First-principles data

L21 VMn2Al by r²SCAN (remark: doubtful) → elastic constant C12 73.44 GPa, elastic constant C44 117.0 GPa, highest spin moment of any atom 3.289 μ_B, Poisson's ratio ν_H in the Hill approximation 0.192, v_L (polycrystal) 6.186 km/s, v_t (polycrystal) 3.821 km/s; vs experiment: ordered moment 1.5 μB (L21, for Mn, 298 K, neutron powder diffraction)
beta-indium(II) selenide by PBEsol+D3(BJ) → elastic constant C33 55.63 GPa, elastic constant C44 12.36 GPa, Poisson's ratio ν_H in the Hill approximation 0.281
w-BN (P63mc), +1.6% biaxial strain in the (11-20) plane, other dimensions held by HSE06@PBE → calculated direct band gap 9.755 eV; vs experiment: BN (hexagonal (h-BN), P63/mmc): smallest direct gap 6.45 eV (film, doped, 300 K, photocurrent excitation spectroscopy)
Mg4As2S (P-6m2), P-6m2 order with 50% unlike pairs by r²SCAN (remark: doubtful: it includes the strain energy of another functional's geometry) → E_form -0.70 eV/atom
SnZnO2 (Pm) by GGA-PBE → calculated E_gap 0.80 eV
Mn2Fe3CoNi4 (P4mm) by GGA-PBE → E_form 0.00 eV/atom
Hf2TaSe6 (P-3m1), using the Hf2VSe6 cell parameters by rev-vdW-DF2 → mean nearest-neighbour distance 2.641 angstrom, average of the 6 shortest interatomic distances from the Ta site 2.628 angstrom
YFe4Al8 (I4/mmm), biaxially strained by -0.8% in the (001) plane by PET-OMat-S (machine-learned potential) → E(ε) − E(0) 1.799 meV atom⁻¹, mean in-plane normal stress in the tension-positive convention -2.492 GPa
Zn4SSeTe2 (P2/m) by GGA-PBE → E_form -0.27 eV/atom
Ge2SSe (P21/m) by optB88-vdW → calculated E_gap 1.16 eV; vs experiment: Ge2SSe (alloy, Pnma): band gap 1.38 eV (polarised absorption and photoreflectance)
GeSb2SeTe3 (R3m) by vdW-DF → E_form -0.18 eV/atom
Al4P3As (Pm) by PET-OMat-S (machine-learned potential) → B_0 79 GPa
AgCaLaTeO6 (F-43m) by r²SCAN → m_e* 0.40 m0
huntite-type GdGa3B4O12 by MACE-MPA-0 (machine-learned potential) → mean atomic volume 10.0 Å3/atom
CoPdNi (P3m1), biaxially strained by -3% in the (11-20) plane, cell otherwise fixed by EAM (force field) → E(ε) − E(0) 28.68 meV atom⁻¹, mean in-plane normal stress in the tension-positive convention -13.46 GPa
Ta2WNbSe8 (P3m1) by GGA-PBE (remark: doubtful) → electronic density of states near the Fermi level (within about 0.4 eV) 0.527 states/eV per atom
MgSiTe3 (Cm), at 1.5 GPa by rVV10 → mean atomic volume 30.2 Å3/atom
WNBr, sheet by MS2 → electronic density of states near the Fermi level (within about 0.2 eV) 0.541 states/eV per atom
MgCdSn2O6 (R3) by GW (G0W0@PBE) → calculated E_gap 3.22 eV
BaSi2 (barium silicide) (P6/mmm) by AM05 → electronic density of states near the Fermi level (within about 0.2 eV) 0.587 states/eV per atom
4H-Si (P63/mmc) by B3LYP → calculated direct band gap 2.632 eV; vs experiment: Si (diamond structure, Fd-3m): smallest direct gap 3.35 eV (at Gamma point)
CsCl-type LaHg (Pm-3m), biaxially strained by +3% in the (001) plane, cell otherwise fixed by GGA-PBEsol → electronic density of states near the Fermi level (within about 0.2 eV) 1.455 states/eV per atom, mean magnitude of the group velocity on the Fermi surface 3.113 10⁵ m/s, E(ε) − E(0) 18.18 meV atom⁻¹, mean in-plane normal stress in the tension-positive convention 3.235 GPa
In5GaP2Sb4 (Cm) by GGA-PBE → E_form -0.13 eV/atom
TiWCo4 (F-43m) by GGA-PBE → electronic density of states near the Fermi level (within about 0.2 eV) 1.548 states/eV per atom, spin polarization around the Fermi energy -12.84 %, highest spin moment of any atom 0.362 μ_B
InGaS2 (I222) by r²SCAN → mean atomic volume 23.5 Å3/atom
rock salt lead monoselenide by GGA-PBEsol → m_e* 0.12 m0; vs experiment: electron mass 0.07 m_e (300 K)
AuNi2SbO4 (P2/m) by MACE-MPA-0 (machine-learned potential) → mean atomic volume 14.3 Å3/atom
NaCl-type indium(II) telluride, -3% uniaxial strain parallel to [001] by GGA-PBEsol → softest optical mode frequency at q = 0 (negative if unstable) 77.51 1/cm
MgCu3O4 (P3m1) by PW91 → electronic density of states near the Fermi level (within about 0.2 eV) 0.935 states/eV per atom
TaNbO5 (Pm) by BLYP (remark: doubtful: it includes the strain energy of another functional's geometry) → E_form -2.93 eV/atom
SrF2 (Pmc21) by HSE06@PBE → calculated direct band gap 8.439 eV
TaNb2Co3 (P4/mmm), antiferromagnetic order between adjacent (110) planes by GGA-PBEsol → mean atomic volume 14.0 Å3/atom